{"formula": "MgIr2O6", "sg": "Cmmm", "xc": "r²SCAN+rVV10", "density of states within about 0.4 eV of the Fermi level [states/eV per atom]": 0.476}
{"formula": "γ-Ti3O5", "case": "-2.4% axial strain in the [100] direction", "xc": "r2SCAN", "density of states within about 0.4 eV of the Fermi level [states/eV per atom]": 0.649, "energy relative to the unstrained cell [meV/atom]": 3.232, "uniaxial stress, positive in tension [GPa]": -3.835}
{"formula": "CdPt2Cr", "sg": "P4/mmm, #123", "case": "-2.4% axial strain in the [110] direction", "xc": "HSE06", "remark": "doubtful: the run may have ended in a false, metastable or unconverged electronic or spin state", "density of states within about 0.4 eV of the Fermi level [states/eV per atom]": 0.480, "largest spin moment on one atom [μB]": 3.281}
{"formula": "VNiBi", "sg": "P63/mmc", "xc": "LDA", "remark": "not the ground state", "density of states within about 0.4 eV of the Fermi level [states/eV per atom]": 1.082, "spin polarisation near the Fermi level [%]": 16.45, "largest spin moment on one atom [μB]": 1.321}
{"formula": "AlNb2TiC2", "sg": "P6_3/mmc, #194", "case": "with the lattice vectors of TiMo2AlC2", "xc": "r2SCAN", "density of states within about 0.4 eV of the Fermi level [states/eV per atom]": 0.250, "shear modulus (Hill average) [GPa]": 176.8, "Young's modulus (Hill average) [GPa]": 437.6, "elastic constant C11 [GPa]": 513.0, "elastic constant C12 [GPa]": 158.8, "elastic constant C13 [GPa]": 176.2}
{"formula": "Sn5Te7", "sg": "P-3m1, #164", "xc": "mBEEF", "density of states within about 0.4 eV of the Fermi level [states/eV per atom]": 0.506}
{"formula": "Sn7Nb10", "sg": "P-31m, #162", "case": "with the lattice vectors of Nb10Pb7", "xc": "r²SCAN+SOC", "density of states within about 0.4 eV of the Fermi level [states/eV per atom]": 0.585}
{"formula": "InB2P3", "sg": "P6_3/m, #176", "xc": "rVV10", "density of states within about 0.4 eV of the Fermi level [states/eV per atom]": 0.157, "shear modulus (Hill average) [GPa]": 26.82, "Young's modulus (Hill average) [GPa]": 69.69, "elastic constant C11 [GPa]": 279.9, "elastic constant C12 [GPa]": 108.6, "elastic constant C13 [GPa]": 3.79}
{"formula": "spinel Ni3S4", "case": "under 12 GPa", "xc": "LDA", "density of states within about 0.4 eV of the Fermi level [states/eV per atom]": 0.586}
{"formula": "Ca3La6BC2Ge3", "sg": "C2/m", "xc": "PBEsol", "density of states within about 0.4 eV of the Fermi level [states/eV per atom]": 0.463}
{"formula": "SnSi7C3Ge5", "sg": "R3m, #160", "case": "+0.75% shear, axes [1-100] and [11-20]", "xc": "HSE06", "density of states within about 0.4 eV of the Fermi level [states/eV per atom]": 0.048, "energy relative to the unstrained cell [meV/atom]": 0.199, "shear stress [GPa]": 0.480}
{"formula": "ZrHf5Sc2N8", "sg": "I4/mmm, #139", "case": "biaxially strained by -2% in the (110) plane", "xc": "r²SCAN-L", "density of states within about 0.4 eV of the Fermi level [states/eV per atom]": 0.280}
{"formula": "FeAu2In", "sg": "Pmmm", "xc": "HSE03", "density of states within about 0.4 eV of the Fermi level [states/eV per atom]": 0.318, "largest spin moment on one atom [μB]": 3.338}
{"formula": "Sc4TeS2", "sg": "Cmcm, #63", "xc": "PBEsol", "density of states within about 0.4 eV of the Fermi level [states/eV per atom]": 0.598}
{"formula": "Pd2F5", "sg": "C2/c, #15", "xc": "PBEsol", "density of states within about 0.4 eV of the Fermi level [states/eV per atom]": 0.513}
{"formula": "SnIr6Ge", "sg": "I-42m, #121", "xc": "PBEsol", "density of states within about 0.4 eV of the Fermi level [states/eV per atom]": 0.690}
{"formula": "CrIr2", "sg": "I4/mmm", "xc": "LDA", "density of states within about 0.4 eV of the Fermi level [states/eV per atom]": 0.963}
{"formula": "Si5C", "sg": "Fmmm, #69", "xc": "PBEsol", "density of states within about 0.4 eV of the Fermi level [states/eV per atom]": 0.164}
{"formula": "FeVO4", "sg": "C2/m", "xc": "PBEsol", "remark": "not the ground state", "density of states within about 0.4 eV of the Fermi level [states/eV per atom]": 0.493, "spin polarisation near the Fermi level [%]": -63.83, "largest spin moment on one atom [μB]": 2.963, "experiment": "FeVO4 (P-1): ordered moment 4.51 μB (for Fe, the largest of three sites, along the ellipse's major axis, at 2 K, by neutron diffraction)"}
{"formula": "Sn3Zn6In2Sr4Ge5", "sg": "Fmm2, #42", "case": "biaxially strained by -1.5% in the (001) plane", "xc": "r²SCAN+rVV10", "remark": "doubtful", "density of states within about 0.4 eV of the Fermi level [states/eV per atom]": 0.161}
{"formula": "W6Hf7O30", "sg": "P3, #143", "xc": "HSE06", "density of states within about 0.4 eV of the Fermi level [states/eV per atom]": 0.146}
{"formula": "Sn2Si4C3Ge3", "sg": "Pmm2", "case": "+2% biaxial strain in the (010) plane", "xc": "AM05", "density of states within about 0.4 eV of the Fermi level [states/eV per atom]": 0.038}
{"formula": "V2WTaSe8", "sg": "Imm2, #44", "case": "FM", "xc": "HLE17", "density of states within about 0.4 eV of the Fermi level [states/eV per atom]": 0.393, "spin polarisation near the Fermi level [%]": 27.14, "largest spin moment on one atom [μB]": 1.691}
{"formula": "MnLa3Sb5", "sg": "P6_3/mcm, #193", "case": "with the lattice vectors of La3TiSb5", "xc": "PBEsol", "remark": "doubtful", "density of states within about 0.4 eV of the Fermi level [states/eV per atom]": 0.516}
{"formula": "Y2Fe2O5", "sg": "P42/m", "xc": "r2SCAN", "density of states within about 0.4 eV of the Fermi level [states/eV per atom]": 0.247, "spin polarisation near the Fermi level [%]": -66.34, "largest spin moment on one atom [μB]": 3.514}
{"formula": "Al2Co3Si", "sg": "P4/mmm, #123", "case": "ferromagnetic (110) sheets with alternating magnetization", "xc": "PBEsol", "density of states within about 0.4 eV of the Fermi level [states/eV per atom]": 0.609, "largest spin moment on one atom [μB]": 0.000, "energy relative to the ferromagnetic start [meV per Co atom]": 10.21}
{"formula": "AgHfF6", "sg": "I4/mmm, #139", "xc": "PBEsol", "density of states within about 0.4 eV of the Fermi level [states/eV per atom]": 0.517}
{"formula": "In8IrLa2", "sg": "P4/mmm, #123", "xc": "r2SCAN", "density of states within about 0.4 eV of the Fermi level [states/eV per atom]": 0.380}
{"formula": "In3AgAu3Sb2", "sg": "C222_1, #20", "xc": "r²SCAN+SOC", "density of states within about 0.4 eV of the Fermi level [states/eV per atom]": 0.328}
{"formula": "WHfS2Te2", "sg": "P-3m1", "xc": "EV93", "density of states within about 0.4 eV of the Fermi level [states/eV per atom]": 0.464}
{"formula": "Ga2Tl3Na3N6", "sg": "P-6, #174", "xc": "PBEsol", "density of states within about 0.4 eV of the Fermi level [states/eV per atom]": 0.555}
{"formula": "GaMo3C2", "sg": "P6_3/mmc, #194", "case": "with the lattice vectors of Cr3GaC2", "xc": "r2SCAN", "density of states within about 0.4 eV of the Fermi level [states/eV per atom]": 0.550, "shear modulus (Hill average) [GPa]": 163.1, "Young's modulus (Hill average) [GPa]": 434.3, "elastic constant C11 [GPa]": 585.8, "elastic constant C12 [GPa]": 325.8, "elastic constant C13 [GPa]": 370.2}